formula; space group; case; method; result; experiment
HfNb3O6; R-3, no. 148; Br_O (3-fold site), substitution level 1/24; HSE06; "calculated largest gap near E_F 0.934 eV; calculated electronic gap between occupied and empty levels 0.934 eV; net spin magnetic moment per cell 1 Bohr magnetons; max. atomic spin moment m_s 0.354 Bohr magnetons"; -
tetradymite-type Sb2SeTe2; R-3m, no. 166; Pb_Sb, substitution level 1/14; HSE06+D3(BJ); "calculated largest gap near E_F 0.408 eV; calculated electronic gap between occupied and empty levels 0.000 eV"; undoped Sb2SeTe2 (R-3m): band gap 0.34 eV (296 K, optical transmission)
Ti2Fe2Rh2GaAl; P-4m2; Ta substituting for Ti (site 2 of 2), 1 in 8; r2SCAN+rVV10; "calculated largest gap near E_F 0.236 eV; calculated electronic gap between occupied and empty levels 0.000 eV"; -
InAlPAs; P-4m2, no. 115; -; HSE06; "calculated largest gap near E_F 1.959 eV; calculated electronic gap between occupied and empty levels 1.959 eV"; -
β-Sr2SiO4; P21/c; Mg substituting for Si, 1 in 4; HSE06; "calculated largest gap near E_F 3.299 eV; calculated electronic gap between occupied and empty levels 2.134 eV; net spin magnetic moment per cell 2 Bohr magnetons; max. atomic spin moment m_s 0.670 Bohr magnetons"; -
GeSb2Te4; R3m, no. 160; Na_Ge, substitution level 1/7; rVV10; "calculated largest gap near E_F 0.286 eV; calculated electronic gap between occupied and empty levels 0.000 eV"; -
CaAu2GeS2Se2; C2; Si substituting for Ge, 1 in 4; HSE06+D3(BJ); "calculated largest gap near E_F 1.430 eV; calculated electronic gap between occupied and empty levels 1.430 eV"; -
InAl3P2Sb2; Cmm2, no. 35; -; r2SCAN+rVV10; "calculated largest gap near E_F 0.842 eV; calculated electronic gap between occupied and empty levels 0.842 eV"; -